DFT results

PBE+D3 run on trigonal SSe5Sn4Te2 (P3m1), (0001) biaxial strain, ε = +1% finished: theoretical energy gap = 0.00 eV
PBEsol0 run on tetragonal InN3ScY (I4mm) finished: theoretical energy gap = 2.40 eV
GW (G0W0@PBE) run on hexagonal SSeSn (P6_3mc) finished: theoretical energy gap = 1.17 eV; vs experiment: SSeSn (alloy, P-3m1): band gap = 1.59 eV (nanostructure, diffuse reflectance)
PBEsol run on trigonal MoN4Nb2Zr (P3m1) finished: theoretical energy gap = 0.00 eV
PBE+D3(BJ) run on Ba2OCl2 (Cmmm), on the lattice of Ba2OBr2 finished: theoretical energy gap = 3.08 eV
LAK run on tetragonal CaO6SrTi2 (P4mm) finished: theoretical energy gap = 2.51 eV
GW (G0W0@PBEsol) run on w-AlN finished: theoretical energy gap = 5.85 eV; vs experiment: band gap = 6.0 eV (direct)
PBE run on zinc-blende BeO finished: theoretical energy gap = 6.84 eV; vs experiment: BeO (wurtzite, P63mc): band gap = 10.6 eV
r2SCAN run on Mo4AlC3 (P63/mmc) finished: theoretical energy gap = 0.00 eV
HSE06@PBE run on InGaAl2N4 (Pm), -0.75% uniaxial strain along [100] finished: theoretical energy gap = 2.92 eV
HSE06@PBE run on Bi5SbSeTe8, sheet finished: theoretical energy gap = 1.16 eV
PBE run on Bi2Sc2SeTe5, nanosheet finished: theoretical energy gap = 1.12 eV
PBEsol run on orthorhombic As3BiGa4 (Pmm2), (001) biaxial strain, ε = +1.5% finished: theoretical energy gap = 0.00 eV
PBEsol run on trigonal AlGaSSe (P3m1), +2.4% biaxial strain in (0001), no Poisson relaxation finished: theoretical energy gap = 1.08 eV
PBEsol run on monoclinic GeO8Si3 (C2), uniaxial strain ε = -1.6% along [100] finished: theoretical energy gap = 4.61 eV
PBEsol run on TaSiGe2 (R3m) finished: theoretical energy gap = 0.00 eV